First-principles data

Cu5Si (Cmmm)
functional: LDA
mean atomic volume: 11.2 Å³/atom

MoSi2-type Au2Al
functional: r2SCAN+SOC
mean atomic volume: 16.3 Å³/atom

La1 O6 Pb1 Sr1 Ta1 (#8)
functional: OFR2
mean atomic volume: 15.1 Å³/atom

AlSnSe2 (I4/mcm)
functional: r2SCAN
mean atomic volume: 26.5 Å³/atom

C6 Hf1 Si5 (#146)
functional: PBEsol
mean atomic volume: 11.1 Å³/atom

ordered Mo0.375W0.625 (#65)
functional: HSE06
mean atomic volume: 15.7 Å³/atom

P1 Pt1 Sr1 (#187)
functional: PBEsol
mean atomic volume: 21.5 Å³/atom

Cs2LiInCl6 (P-3m1)
functional: r2SCAN+D3(BJ)-ATM
mean atomic volume: 28.3 Å³/atom
observed: Cs2LiInCl6 (R-3m): volume 28.02 Å³/atom (diffraction)

Ga1 In1 O4 Zn1 (#160)
functional: SevenNet-0 (machine-learned potential)
mean atomic volume: 12.2 Å³/atom

Mo1 Pt3 (#139)
functional: SCAN+rVV10
mean atomic volume: 14.7 Å³/atom

Al6 Pt1 (#12)
functional: EAM (force field)
mean atomic volume: 15.8 Å³/atom

F6 Pt1 Rb1 (#166)
functional: r2SCAN
remark: doubtful: the cell's symmetry or starting geometry may have kept it from a lower structure
mean atomic volume: 16.2 Å³/atom